Calculated properties

With rigid-ion Morse (force field), we obtain for Co1 Ge1 O3 (No. 155) a volume of 9.8 Å³ per atom. As measured, Co1 Ge1 O3 (C2/c) has a volume of 11.11 Å³/atom (diffraction). Calculations on Ga1 Mg3 Sn4 (No. 47) with DFT (PBEsol) (remark: without LO-TO splitting) yield a highest zone-center phonon of 200 cm⁻¹. With r²SCAN+D3(BJ), we obtain for S2 Se4 Ti3 (No. 156) a volume of 20.9 Å³ per atom. Calculations on Cl1 Cs1 Na2 O1 (No. 127) with MACE-MPA-0 (machine-learned potential) yield a formation energy of -1.43 eV per atom. With DFT (PBEsol), we obtain for Ba1 Co1 O6 Pb1 U1 (No. 119) a volume of 13.1 Å³ per atom. Calculations on post-aragonite CaCO3 with DD-RSH-CAM yield a computed band gap of 8.70 eV. Calculations on C6H10O6 (C2) (at 6 GPa) with r2SCAN meta-GGA (remark: doubtful) yield an electron effective mass of 5.88 electron masses. Calculations on MnAl2Ge (Cmcm) (-3% biaxial strain in the (010) plane) with PBEsol+DMFT yield a largest lasting moment of a d shell in the paramagnet of 0.760 μB, a largest instantaneous moment of a d shell of 1.972 μB and a mass enhancement of the quasiparticles of 2.196. With EAM (force field), we obtain for Mg2Cu (Fm-3m) (on the lattice of Mg2Ni) (remark: without LO-TO splitting) a highest zone-center phonon of 237 cm⁻¹. With LAK, we obtain for AlB2-type CrB2 a density of states within about 0.2 eV of the Fermi level of 0.301 states/eV per atom, a mean Fermi velocity of 4.384 10⁵ m/s, a spin polarisation near the Fermi level of 54.94 % and a largest spin moment on one atom of 2.317 μB. Experiment gives CrB2 (P6/mmm) an ordered moment of 0.5 μB (hexagonal C32 (AlB2-type), single crystal, for Cr, neutron scattering). Calculations on MnPb3O8 (R-3m) with r²SCAN+rVV10 yield a formation energy of -1.12 eV per atom. With DFT (PBEsol), we obtain for C1 Cl6 Se1 Sr6 (No. 123) a shear modulus (Hill average) of 21.28 GPa, a Young's modulus (Hill average) of 53.62 GPa, an elastic constant C11 of 91.78 GPa, an elastic constant C12 of 10.93 GPa, an elastic constant C13 of 12.08 GPa and an elastic constant C33 of 82.04 GPa.